Computed values

Formula	Symmetry	Case	Functional	Theoretical bandgap [eV]	experiment
GeSn2N4	P2_1/m, #11	-	HSE06@PBE	2.0	-
ilmenite-type NaNbO3	R-3	-	HSE06@PBE	6.1	NaNbO3 (Pbcm): band gap = 3.4 eV (approximate typical value)
HfSn2S5Se	-	sheet, -0.75% biaxial strain in its plane	HSE06@PBE	1.5	-
ScCuOTe	Pmm2, #25	+2% biaxial strain in the (001) plane	HSE06	0.5	-
GeSi2O6	C2, #5	+4.5% shear strain between [100] and [010]	HSE06@PBE	6.5	-
CdZnTe2	P-4m2, #115	+1.6% uniaxial strain along [001], other dimensions held	HSE06@PBE	1.4	-
Ag3Bi	P-6m2, #187	-	LDA	0.0	-
LiBiTiSnO6	R3, #146	+2.25% uniaxial strain along [11-20]	HSEsol	3.5	-
WNi	P4/mmm, #123	+1.6% biaxial strain in the (001) plane	LDA+SOC	0.0	-
NbTi2Al6	C222, #21	-	PBEsol+SOC	0.0	-
RuGe	Pm-3m, #221	-	r2SCAN	0.0	RuGe (B20 cubic, P213): band gap = 0.15 eV (ceramic, electrical resistivity)
Zn3S2Se	C222, #21	-	PBE+D4	1.1	-
cotunnite-type CaF2	-	-	HSE06	9.6	CaF2 (fluorite, Fm-3m): band gap = 12.2 eV (low temperature)
NaGaS2	P-6m2, #187	on the lattice of InGaS2	HSE03	0.0	-
SnGeSeTe	-	sheet	PBEsol	0.8	-
InGaSe2	R3m, #160	at 4 GPa	HSE06	1.3	-
HgZnGaSb2	P2/m	-	LDA	0.0	-
Bi2WO6	Aea2, #41	-	HSE06@PBE	3.4	-
InAuO	Cmme, #67	at 12 GPa	r2SCAN	0.0	-
monoclinic RhBi2	-	+3% biaxial strain in the (001) plane, other dimensions held	LAK	0.0	unstrained RhBi2 (phase not stated): band gap = 0 eV (a metal, no gap)
CsLaO2	P4mm, #99	-	HSE06@PBE	2.9	-
high quartz (SiO2)	-	-0.5% uniaxial strain along [0001]	PBE	5.6	unstrained SiO2 (phase not stated): band gap = 8.95 eV
Nb4VN5	I4/mmm	-	HSE06	0.0	-
Sc3In2N5	C2/m, #12	-	PBEsol	1.3	-